DFT-PBEsol gives the (0001) surface of Sc2O3 [R-3c] (4.8 Å film) an ionization potential of 3.98 eV.
SevenNet-l3i5+D3(BJ) (machine-learned potential) predicts that rhombohedral La2YScO6 [R3] has a B_0 of 122 GPa.
DFT-PBE predicts that a neutral hydrogen interstitial defect (H_i) in thortveitite-type magnesium pyroarsenate (33 atoms per supercell) has a net spin magnetisation per cell of 1 μB and a maximum spin magnetic moment on a single atom of 0.312 μB.
r²SCAN+D3(BJ)-ATM gives the (010) surface of monoclinic Cu2GeS3 [Cc] (17.0 Å film) an ionization potential of 5.14 eV.
When Sc5Si3 (P63/mcm) is measured, a = 7.861, c = 5.812 Å (cell quoted from ICSD entry 23932). DFT (r2SCAN) gives hexagonal Sc5Si3 [P6_3/mcm] a cell parameter a of 7.896 Å and a c-axis lattice parameter of 5.840 Å.
DFT-PBEsol gives orthorhombic LiBi2 [Cmcm] a density of states within about 0.2 eV of the Fermi energy of 0.411 states/eV per atom.
HSE06@PBE gives tetragonal bismuth oxyselenide(101) surface [I4/mmm] (11.1 Å slab) a conduction band minimum below the vacuum level of 2.99 eV.
MACE-MPA-0 (machine-learned potential) predicts that P substituting for C in Zr4Al2CN [P-3m1] (1 in 4) has a ΔE_sub of 0.37 eV.
In the lab, B (R-3m) shows a volume of 7.32 Å³/atom (diffraction). DFT-PBEsol predicts that α-boron [R-3m] has a volume per atom of 7.2 Å^3/atom.
PW91 gives orthorhombic RbKCu2O4(010) surface [Amm2] (9.4 Å slab) a theoretical direct gap E_g,dir of 0.719 eV.
DFT-PBE predicts that a neutral boron-site vacancy (V_B) in cubic boron arsenide (54-atom simulation cell, As-rich chemical potentials) has a ΔE_f of 1.97 eV.
MS2 gives a 2D form of monoclinic Ga4TeSeS2 [Cm] (thickness 1 layer) (remark: doubtful) a conduction band minimum below the vacuum level of 3.93 eV.
DFT (r2SCAN) gives hexagonal Ta3AlC2 [P6_3/mmc] a density of states within about 0.4 eV of the Fermi energy of 0.181 states/eV per atom.
DFT-PBE gives zinc on the gallium site (Zn_Ga) (site 2 of 3) in trigonal ordered Ga0.375Al0.625As [P3m1] (substituted fraction x = 1/9) a cell parameter a of 4.045 Å, a c-axis lattice parameter of 26.75 Å, an average distance from the impurity site to the 4 nearest atoms of 2.478 Å and a ΔV_atom/V_atom of -0.161 %.
r²SCAN+SOC predicts that a (110) film of WMo2 (about 9 Å thick) has a workfunction of 4.75 eV.
DFT (LDA) gives trigonal GaAlAsSb(11-20) surface [P3m1] (4.1 Å slab) an ionization potential of 5.57 eV.
AM05 predicts that a 2D form of In5GaTe2Se4 has a theoretical E_g of 1.40 eV.
PW91 predicts that trigonal SbTe(10-10) surface [P-3m1] (8.7 Å slab) has a workfunction of 3.91 eV.
DFT-PBE gives orthorhombic Zr2W3Ti3Si8 [Pmm2] a volume per atom of 15.8 Å^3/atom.
GFN1-xTB (tight binding) gives a neutral Si vacancy (next to 4 Si) in Si7C [P-43m] (32-atom cell) a density of states within about 0.4 eV of the Fermi energy of 0.247 states/eV per atom.
DFT (r2SCAN) predicts that arsenic on the tin site (As_Sn) (8-fold site) in orthorhombic Ba5Sn3 [Fmmm] (substituted fraction x = 1/12) has a density of states within about 0.4 eV of the Fermi energy of 0.469 states/eV per atom.
r²SCAN+D3(BJ) predicts that a 2D form of monoclinic ordered GaSe0.5S0.5 [C2/m] (2-layer slab) (remark: doubtful) has a hole effective mass m_h* harmonically averaged over directions of 4.234 m_e.
hybrid DFT (HSE06) predicts that brucite-type H2FeO2 has a theoretical E_g of 2.53 eV.
DFT (LDA) predicts that a 2D form of rhombohedral SnSb2Te4 [R-3m] (thickness 1 layer) has an ionization potential of 5.00 eV.